Within DFT (PBEsol), cadmium(II) sulfate (F-43m, No. 216) (at 1.5 GPa) is found to have a calculated Eg^dir of 3.666 eV.
Within HSE06 hybrid DFT, zirconium titanate (P2₁/m, No. 11) is found to have a calculated Eg^dir of 4.506 eV. In experiments on ZrTiO4 (alloy, Pbcn), the band gap is 3.65 eV (diffuse reflectance at room temperature).
Within PBE0, orthorhombic CsPbBr3 (Pnma) (-1.2% biaxial strain in the (001) plane) is found to have a calculated Eg^dir of 4.542 eV.
Within DFT (PBE), CdZnS2 (P3m1) (+3% biaxial strain in the (0001) plane) is found to have a calculated Eg^dir of 1.273 eV.
AlB3N2P2 (Cm) was studied in HSE06@PBE, where its calculated Eg^dir equals 1.663 eV.
A 2D form of Co₂Cl₃Br₃ was studied in DFT-LDA, where its calculated Eg^dir equals 0.948 eV.
lead zirconate titanate 50/50 (Pmm2, No. 25) ((001) biaxial strain, ε = +3.6%) was studied in rVV10, where its calculated Eg^dir equals 2.337 eV.
Within GW (G0W0 from PBE), AlN (F-43m) (-2% biaxial strain in the (111) plane) is found to have a calculated Eg^dir of 5.964 eV. Experimentally, AlN (F-43m) has a smallest direct gap of 5.93 eV (film, spectroscopic ellipsometry).